formula  symmetry  functional  shear elastic modulus [GPa]  E-modulus [GPa]  observed
BCoW  #62  r²SCAN  215  536  -
Al2Be2O5  #8  r²SCAN  75  188  -
O2Sn  #12  r²SCAN  69  182  O2Sn (P42/mnm): shear modulus = 98 GPa (polycrystal, ultrasonic), Young's modulus = 233 GPa
CaAl2Si2  P-3m1  r²SCAN  47  113  -
As4Na6NiW  #23  r2SCAN+rVV10  19  48  -
ScCuBe4  Cmmm  GGA-PBEsol  88  211  -
NPS  #19  r2SCAN+D4  28  68  -
AgScTe2  P3m1  r2SCAN+rVV10  14  38  -
O9Re2Sr2  #129  GGA-PBEsol  18  47  -
KSbTe2  #227  r²SCAN  17  44  -
AuH2Y  #129  GGA-PBEsol  41  109  -
L21 AlRu2Ta  -  r²SCAN  150  378  -
α-FeNaO2  #166  r2SCAN+U  81  200  -
Ba2MgPd6  #225  r²SCAN  9.7  27.7  -
LiO3V  #161  r²SCAN  46  120  -
CsTlZrTe3  P21/c  r²SCAN  6  15  -